Computed values

r²SCAN+D3(BJ)-ATM gives BaAgAuF₆ [No. 5] a calculated band-gap energy of 0.67 eV.
r²SCAN+SOC predicts that Be₂Mg₂Se₃Te [No. 160] (uniaxially strained by -1% along [1-100]) has a calculated band-gap energy of 1.35 eV.
DD-RSH-CAM predicts that strontium stannate [No. 74] (under +2.25% shear between [010] and [100]) has a calculated band-gap energy of 4.91 eV. In the lab, unstrained SrSnO3 (Pnma) shows a band gap of 4.0 eV (approximate value).
HSE06 hybrid DFT gives cadmium telluride a calculated band-gap energy of 1.53 eV. In experiments on it, the band gap is 1.5 eV (bulk).
r2SCAN meta-GGA gives Cu₂GaAlSe₄ [No. 82] (under +3.6% shear between [110] and [001]) a calculated band-gap energy of 0.94 eV. In the lab, unstrained CuAl0.5Ga0.5Se2 (alloy) shows a band gap of 2.21 eV (single crystal, 10 K, from A exciton series, wavelength-modulated reflectivity).
HSEsol gives CuGePTe [R3m] a calculated band-gap energy of 0.00 eV.
HSE06 hybrid DFT predicts that corundum-type In2O3 [R-3c] (+0.75% biaxial strain in the (11-20) plane) has a calculated band-gap energy of 2.67 eV. In experiments on unstrained In2O3 (corundum (α), R-3c), the optical gap is 3.7 eV.
HSE06 hybrid DFT gives Au₂In₂BiSb [No. 115] ((001)-plane biaxial strain: +2%) a calculated band-gap energy of 0.00 eV.
DFT-LDA predicts that AuCu₃ [No. 47] has a calculated band-gap energy of 0.00 eV. Measurements on AuCu3 (Fm-3m) find a band gap of 0 eV (a metal, no gap).
DD-RSH-CAM gives barium yttrium tantalate [No. 12] (using the Ba₂LaTaO₆ cell parameters) a calculated band-gap energy of 6.06 eV. Experimentally, unstrained Ba2YTaO6 (Fm-3m) has a band gap of 4.6 eV (powder, diffuse reflectance).
DFT (PBEsol) predicts that In3AlPAs3 [R3m] (-3% uniaxial strain along [1-100]) (remark: doubtful: the gap is so narrow that the bands may be crossed or inverted) has a calculated band-gap energy of 0.14 eV.
LC-ωPBE predicts that K₄H₂O₂BrCl [No. 6] has a calculated band-gap energy of 10.72 eV.